compound, symmetry, case, measured, functional, remark, result
AlBAs2, R3m, +3% uniaxial strain along [0001], -, PET-OMAD-S (machine-learned potential), without LO-TO splitting, highest phonon wavenumber at q = 0 (without LO–TO splitting) 594 cm⁻¹
tetragonal Mg2ZnO3, "I4/mmm, #139", +0.8% uniaxial strain parallel to [100], -, PBE0@PBE, -, calculated band gap Eg 5.0 eV
hexagonal SiC, "P6_3mc, #186", -, "SiC (α, wurtzite, P63mc): electron mass 0.6 m_e", MS2, -, me* 0.41 mₑ
rock-salt MgO, -, under 10 GPa pressure, "MgO (halite, Fm-3m) at ambient pressure: static permittivity 9.7", DFT-PBE, -, static dielectric constant κ 9
Pd2PtNi5, P4/mmm, -, -, DFT-PBEsol, -, average volume per atom 12 Å^3/atom
rhombohedral Sn2GeSi, "R3m, #160", "-3% [0001] uniaxial strain, lateral dimensions fixed", -, DFT (LDA), -, electronic density of states near the Fermi level (within about 0.2 eV) 0.188 states/eV per atom; tension-positive uniaxial stress -3.679 GPa
monoclinic Ga6Se7, "P2_1/m, #11", under 8 GPa pressure, -, DFT (LDA), -, calculated band gap Eg 0.0 eV
tetragonal CsTlGe2Cl6, "P4/mmm, #123", -, -, GW (G0W0 from PBE), -, calculated band gap Eg 1.1 eV
monoclinic Ni2AuAg, "P2/m, #10", -, -, MACE-MPA-0 (machine-learned potential), -, "Voigt–Reuss–Hill shear modulus 49.63 GPa; VRH Young's modulus 132.9 GPa; VRH Poisson's ratio 0.339; speed of sound (longitudinal, polycrystalline) 4.122 km/s; polycrystalline transverse sound velocity 2.033 km/s; Debye characteristic temperature from elastic data 278.0 K"
tetragonal K2SnCl6, P4/mnc, -, volume 27.61 Å³/atom (diffraction), DFT-PBE, -, average volume per atom 30 Å^3/atom
trigonal Ca5ZnO6, "P-3m1, #164", -, -, DFT (LDA), without LO-TO splitting, highest phonon wavenumber at q = 0 (without LO–TO splitting) 571 cm⁻¹
trigonal TiSi2C3, "P3m1, #156", under 10 GPa pressure, -, PET-MAD-S 1.6 (machine-learned potential), -, average volume per atom 10 Å^3/atom
TiO2, P3221, -0.8% biaxial strain in the (0001) plane, -, PET-OMAD-S (machine-learned potential), -, "ΔE vs. the undeformed cell 0.505 meV atom⁻¹; average in-plane normal stress (+ tensile, − compressive) -0.526 GPa"
orthorhombic Pd2GeSi, "Pmc2_1, #26", -, -, DFT-PBEsol, -, average volume per atom 15 Å^3/atom
rutile-type CrO2, -, +0.5% uniaxial strain parallel to [001], -, DFT-PBEsol, -, electronic density of states near the Fermi level (within about 0.2 eV) 0.253 states/eV per atom; spin polarization around the Fermi energy 100 %; maximum local spin moment 1.718 Bohr magnetons; ΔE vs. the undeformed cell 0.242 meV atom⁻¹; tension-positive uniaxial stress 1.834 GPa
trigonal Cd2ZnSeTe2, "P3m1, #156", -, -, r²SCAN+rVV10, -, me* 0.09 mₑ